Simulation summary

- SnV₂S₅Te (P3m1, No. 156), ε_biax = +1% in the (0001) plane: PBEsol+DMFT theoretical band gap 0.00 eV
- TiMnO₃-II, ε_biax = -2.4% in the (0001) plane: PBE0 net moment 0.00 μB/atom
- In₂Al₄As₅P (P3m1, No. 156): PBEsol lowest optical phonon at the zone centre (negative if imaginary) 31.64 cm⁻¹
- Ag₄Cd₂SiGeS₈ (Pm, No. 6), +2% biaxial strain parallel to (001), zero out-of-plane strain: r²SCAN hole mass (harmonic mean over directions) 1.031 m_e, energy relative to the unstrained cell 6.913 meV/atom, mean in-plane stress, positive in tension 2.449 GPa
- CrCo₃Sb₄ (chromium cobalt antimonide) (P-3m1, No. 164), ++− spin pattern: PBEsol density of states within about 0.4 eV of the Fermi level 0.736 states/eV per atom, spin polarisation near the Fermi level 0.19 %, largest spin moment on one atom 2.689 μB, energy relative to the parallel start 115.3 meV per Cr atom
- CsGaSe₂ (cesium gallium selenide) (Immm, No. 71), under 8 GPa: HSE06 lattice constant a 5.835 Å, lattice constant b 6.929 Å, lattice constant c 10.43 Å, density 5.681 g/cm³, mean distance to the nearest neighbour 2.603 Å, mean distance from the Ga site to its 4 nearest neighbours 2.370 Å
- intermetallic La₂Rh₃Al (R-3m, No. 166): PBEsol volume 18.6 Å³/atom
- CrRu2ZnN (P4/mmm): r²SCAN elastic constant C13 104.2 GPa, elastic constant C33 414.6 GPa, elastic constant C44 86.45 GPa, largest spin moment on one atom 2.460 μB, Poisson's ratio (Hill average) 0.274, longitudinal speed of sound in a polycrystal 6.532 km/s
- BeAg2GeTe3S (P1): PBEsol mean electron mass 0.26 m_e
- YCl₃ (yttrium chloride) (Pmmn, No. 59): HSE06+D3 volume 29.0 Å³/atom; vs experiment: YCl3 (C2/m): volume = 31.05 Å³/atom (diffraction)
- ramsdellite TiO₂ (Pnma, No. 62), ε_[001] = +1.2%, uniaxial: r2SCAN+D3(BJ) theoretical smallest direct gap 3.117 eV; vs experiment: unstrained TiO2 (anatase, I41/amd): smallest direct gap = 3.98 eV (experiment quoted from earlier work)
- Cu₄S₃ (copper sulfide) (I4₁/amd, No. 141): SOGGA (remark: doubtful: it includes the strain energy of another functional's geometry) energy of formation -0.01 eV/atom
- Co2B3 (P63/mmc), on the lattice of Ru2B3: HSE06 theoretical band gap 0.00 eV
- Zr2ZnAl (P4/mmm): LDA bulk modulus 121 GPa
- zinc-blende GaN (F-43m, No. 216), ε_[110] = -2.4%, uniaxial: PBEsol (remark: without LO-TO splitting) top optical phonon 553 cm-1; vs experiment: unstrained GaN (F-43m): highest zone-centre phonon = 552 cm⁻¹
- intermetallic NbRh (Pmma, No. 51): PBEsol density of states within about 0.2 eV of the Fermi level 1.020 states/eV per atom, mean Fermi velocity 4.085 10⁵ m/s
- Rb₄WO₅ (rubidium tungsten oxide) (I4, No. 79): r²SCAN energy of formation -2.06 eV/atom
- BiAs₃Se₆ (P2₁/m, No. 11), ε_biax = -1.5% in the (001) plane: evGW0@r2SCAN theoretical smallest direct gap 1.258 eV
- SrIn₂CdCl₆ (strontium indium cadmium chloride) (R3, No. 146): PBEsol density 3.598 g/cm³, mean distance to the nearest neighbour 2.740 Å, lattice constant a 7.492 Å, lattice constant c 18.30 Å, mean distance from the Sr site to its 6 nearest neighbours 2.852 Å
- HgAl₄As₄Se (R3m, No. 160): PET-OMAD-S+D3(BJ) (machine-learned potential) energy of formation -0.32 eV/atom
- Ba₃Ga₂Ge₂ (barium gallium germanide) (Immm, No. 71): LDA energy of formation -0.63 eV/atom
- intermetallic V₃Cr₄ (R-3, No. 148), under 7.5 GPa: PBEsol theoretical band gap 0.00 eV
- chalcopyrite AgAlSe2 (I-42d): HSE06 theoretical band gap 2.32 eV; vs experiment: band gap = 2.7 eV (powder, diffuse reflectance)
- PbCd₂SeTe₂ (P3m1, No. 156), under 2 GPa: TPSSh theoretical smallest direct gap 1.192 eV
- intermetallic Co₂Pt₂Ni₃ (Cmmm, No. 65): r2SCAN-L density of states within about 0.2 eV of the Fermi level 1.004 states/eV per atom, spin polarisation near the Fermi level -70.05 %, largest spin moment on one atom 1.904 μB
- RhPdAs (rhodium palladium arsenide) (P-62m, No. 189), ε_[0001] = +1%, uniaxial: r²SCAN density of states within about 0.2 eV of the Fermi level 0.266 states/eV per atom, energy relative to the unstrained cell 0.531 meV/atom, uniaxial stress, positive in tension 1.287 GPa
- intermetallic MgCd₃Nb₄Bi₄ (Amm2, No. 38), lattice fixed to that of MgCd₃Hf₄Bi₄: r²SCAN mean distance to the nearest neighbour 2.974 Å, mean distance from the Nb site to its 12 nearest neighbours 3.104 Å
- 2H-AgAlO₂, shear strain of +6.75% between the [0001] and [11-20] directions: r²SCAN energy relative to the unstrained cell 2.903 meV/atom, shear stress 1.246 GPa
- V4WC4O (R-3m): HSE06 energy of formation -0.64 eV/atom
- fluorite-type AuIn₂, ε_[111] = -0.75%, uniaxial: HISS theoretical band gap 0.00 eV; vs experiment: unstrained AuIn2 (Fm-3m): band gap = 0 eV (a metal, no gap)
- intermetallic ZrCoNi (Cmcm, No. 63), lattice fixed to that of TaCoNi: HSE06 elastic Debye temperature 402.0 K
- Li₂Al₂SeTe₃ (C2, No. 5): PBEsol+D3 (remark: doubtful: it includes the strain energy of another functional's geometry) energy of formation -0.75 eV/atom